Calculated properties

At the PBEsol level, tetragonal AgGa2AsSe2 (space group #119) shows an E_f of -0.36 eV per atom.

Experimentally, SrSnO3 (Pnma) has a volume of 13.07 Å³/atom (diffraction). According to vdW-DF-C09, orthorhombic SrSnO3 (strontium stannate) (space group #74) has an atomic volume of 13.5 Å^3/atom.

According to r2SCAN, monoclinic K3BrCl2F6 (space group #12) has a G_Hill of 4.98 GPa, an E_VRH of 13.51 GPa, a highest Gamma-point phonon wavenumber of the calculated cell of 463.1 cm^-1, a mixing energy relative to KClF2 and KBrF2 in the C2/m structure of 1.305 meV atom⁻¹, a Poisson's ratio (Voigt–Reuss–Hill average) of 0.356 and an aggregate compressional wave velocity VP of 3.026 km s⁻¹.

According to HSE06+D3, rhombohedral F (fluorine) (space group #166) (pressure: 4.5 GPa) has an atomic volume of 11.9 Å^3/atom.

According to HSE06+D3, cubic GeF4 (germanium tetrafluoride) (space group #217) (pressure: 3 GPa) has a min. optical phonon freq. at Γ (imag. as negative) of 174.1 cm^-1.

At the PBEsol level, rhombohedral NaCeS2 (sodium cerium sulfide) (space group #166) shows a maximum site-projected spin moment of 0.885 μB.

At the SevenNet-0 (machine-learned potential) level, monoclinic ScBi3As4O16 (space group #3) shows a highest Gamma-point phonon wavenumber of the calculated cell of 809.6 cm^-1 and a mixing energy relative to BiAsO4 and ScAsO4 in the Pbcn structure of 13.81 meV atom⁻¹.

At the HISS level, LiFe2IO6 (space group R3) shows a calculated bandgap of 3.87 eV.